DFT (r2SCAN) gives IrSb (space group P6₃/mmc) a V/N of 19.5 Å³/atom.

DFT (r2SCAN) gives SnGe (space group F-43m) a V/N of 28.8 Å³/atom.

DFT (r2SCAN) predicts that NaMgAs (space group P4/nmm) has a V/N of 22.7 Å³/atom. In the lab, it shows a volume of 23.26 Å³/atom (diffraction).

HSEsol predicts that Hf₃ZrO₈ (space group I4̄2m) has a V/N of 10.8 Å³/atom.

r²SCAN+rVV10 predicts that defect chalcopyrite HgGa₂S₄ (space group I4̄) has a V/N of 22.4 Å³/atom. Measurements on it find a volume of 22.21 Å³/atom (diffraction).

DFT (r2SCAN) predicts that Nb₈Rh₂₃Pt (space group P4/mmm) has a V/N of 14.5 Å³/atom.

DFT (r2SCAN) gives Sr₂₃Hf₄OsO₃₂ (space group Cmmm) a V/N of 17.2 Å³/atom.

r²SCAN+U predicts that NiSc₇Cr₈Te₈O₄₈ (space group P1̄) has a V/N of 11.1 Å³/atom.

r²SCAN+U gives Ba₂FeUO₆ (space group Fm3̄m) a V/N of 14.7 Å³/atom. Measurements on Ba2FeUO6 (Fm-3m) find a volume of 14.61 Å³/atom (diffraction).

DFT (r2SCAN) predicts that MnFe₂Co₃ (space group P3̄m1) has a V/N of 11.5 Å³/atom.

DFT (r2SCAN) gives Zr2Ni12P7 (space group P-6) a V/N of 11.8 Å³/atom. When it is measured, the volume is 11.93 Å³/atom (diffraction).

DFT (r2SCAN) predicts that orthorhombic ZnSb has a V/N of 24.4 Å³/atom. Measurements on ZnSb (Pbca) find a volume of 24.41 Å³/atom (diffraction).

r²SCAN+U predicts that La₂MgMnO₆ (space group P2₁/c) has a V/N of 11.7 Å³/atom.

DFT (r2SCAN) predicts that PbTa₃S₆ (space group P6₃/mcm) has a V/N of 21.8 Å³/atom.

DFT (r2SCAN) gives V₃W₆Mo₂ (space group C2/m) a V/N of 15.1 Å³/atom.

hybrid DFT (HSE06) gives Ba24TiSn7O40 (space group I-4m2) a V/N of 18.4 Å³/atom.

DFT (r2SCAN) gives SrGeO4H2 (space group I-42d) a V/N of 11.3 Å³/atom.

DFT (r2SCAN) gives CaAu₆Bi₂ (space group P3m1) a V/N of 21.4 Å³/atom.

r²SCAN+rVV10 gives BaCuSb2 (space group Cmcm) a V/N of 27.4 Å³/atom.

HSEsol gives Sr2F5 (space group C2/m) a V/N of 16.6 Å³/atom.

r²SCAN+rVV10 predicts that Y3MnAu5 (space group R-3) has a V/N of 20.8 Å³/atom. In experiments on it, the volume is 20.97 Å³/atom (293 K, diffraction).

DFT (r2SCAN) predicts that Cu₂MgGeSe₂S₂ (space group C2) has a V/N of 20.9 Å³/atom.

r²SCAN+rVV10 predicts that SnP₂S₆ (space group R3) has a V/N of 22.6 Å³/atom.

r²SCANh predicts that CaTi₄N₆ (space group Cmcm) has a V/N of 10.5 Å³/atom.

PBE0 predicts that Ba3SrLa8F32 (space group Cm) (no spin) has a V/N of 15.9 Å³/atom.

r²SCAN+rVV10 gives CsMgTl11 (space group C2/m) a V/N of 30.4 Å³/atom.

PBE0 predicts that BaS₄O₁₃ (space group C2/c) has a V/N of 15.4 Å³/atom.

DFT (r2SCAN) gives NdPt3Ga2 (space group P6/mmm) a V/N of 18.0 Å³/atom.

DFT (r2SCAN) gives Ba₂Sn₃S₈ (space group C2/m) a V/N of 27.8 Å³/atom.

DFT (r2SCAN) gives PtGe₁₅Te₈Se₈ (space group P1) a V/N of 25.7 Å³/atom.

r²SCAN+D4 predicts that Ta₂PtTe₇ (space group C2/m) has a V/N of 28.1 Å³/atom.

DFT (r2SCAN) predicts that Mo₂FeB₂ (space group P4/mbm) has a V/N of 10.5 Å³/atom. Experiment gives it a volume of 10.60 Å³/atom (diffraction).